- zinc-blende BN: PBEsol calculated energy band gap 4.35 eV [measured: band gap 6.4 eV (zincblende, 300 K)]
- potassium lanthanum telluride (KLaTe2) [R-3m, #166]: PBEsol V/N 37.7 Å³/atom [measured: volume 38.36 Å³/atom (diffraction)]
- cubic TiC, uniaxial strain ∥ [111]: -1%: PBE DOS within ~0.2 eV of E_F 0.151 states/eV per atom, average Fermi velocity 5.505 10⁵ m/s, Drude ħω_p (rms average over x, y and z) 3.594 eV, intraband plasma frequency ω_p (E ∥ ab) 3.527 eV, c-axis Drude plasma frequency 3.723 eV, product of resistivity and electron mean free path, averaged over directions 23.49 10⁻¹⁶ Ω m²
- In2AlP2Sb [I-4m2]: LDA average electron effective mass 0.06 m_0